Within DFT (r2SCAN), Al3Cu9Ge (P-42m) is found to have an average volume per atom of 12 Å^3/atom. Within DFT (r2SCAN), Mg2Si5O12 (C222) is found to have an average volume per atom of 14 Å^3/atom. Within DFT (r2SCAN), strontium orthostannate (P42/ncm) is found to have an average volume per atom of 15 Å^3/atom. Within r2SCAN+rVV10, Sn19Zn3CdSr3Ba (R3m) is found to have an average volume per atom of 31 Å^3/atom. Within DFT (r2SCAN), Ti3TaS6 (R-3) is found to have an average volume per atom of 18 Å^3/atom. Within DFT (r2SCAN), ScSbSe3 (R3m) is found to have an average volume per atom of 26 Å^3/atom. ZrGe2N4 (R-3m) was studied in HSE06+D3, where its average volume per atom equals 12 Å^3/atom. Mo4ZrGe3 (I4/mcm) was studied in DFT (r2SCAN), where its average volume per atom equals 16 Å^3/atom. RhY3O (Cmcm) was studied in DFT (r2SCAN), where its average volume per atom equals 20 Å^3/atom. Ti9Ge2N8 (P-3m1) was studied in DFT (r2SCAN), where its average volume per atom equals 11 Å^3/atom. Within DFT (r2SCAN), Ba3Al7Si16 (P-43n) is found to have an average volume per atom of 23 Å^3/atom. Within rev-vdW-DF2, SbAsTe2S (R3m) is found to have an average volume per atom of 28 Å^3/atom. Within DFT (r2SCAN), AuCdTb11Ge8Si3O42 (P-3m1) is found to have an average volume per atom of 11 Å^3/atom. Within DFT (r2SCAN), cubic bismuth tetroxide is found to have an average volume per atom of 13 Å^3/atom. Experimentally, BiO2 (P21/m) has a volume of 23.80 Å³/atom (298 K, diffraction). Si7P8 (P21/m) was studied in hybrid DFT (HSE06), where its average volume per atom equals 25 Å^3/atom. Within hybrid DFT (HSE06), Al4InN5 (Pna21) is found to have an average volume per atom of 11 Å^3/atom. GaTeCl (Pbca) was studied in HSE06+D3, where its average volume per atom equals 28 Å^3/atom. Measurements on GaTeCl (Pnnm) find a volume of 28.80 Å³/atom (diffraction). Al2In4AgLi5Te12 (I-4) was studied in DFT (r2SCAN), where its average volume per atom equals 32 Å^3/atom. SiTe (R3m) was studied in r2SCAN+rVV10, where its average volume per atom equals 25 Å^3/atom. Within DFT (r2SCAN), Re2WC (P3m1) is found to have an average volume per atom of 13 Å^3/atom. Within r2SCAN+rVV10, In2Cd3Se6 (P-3m1) is found to have an average volume per atom of 28 Å^3/atom. CuLa3As2Te2 (Fdd2) was studied in DFT (r2SCAN), where its average volume per atom equals 27 Å^3/atom. Within DFT (r2SCAN), Bi2Al9CaSb7Te (R3m) is found to have an average volume per atom of 30 Å^3/atom. Fe3Mn2Ge3 (Cmcm) was studied in DFT (r2SCAN), where its average volume per atom equals 13 Å^3/atom.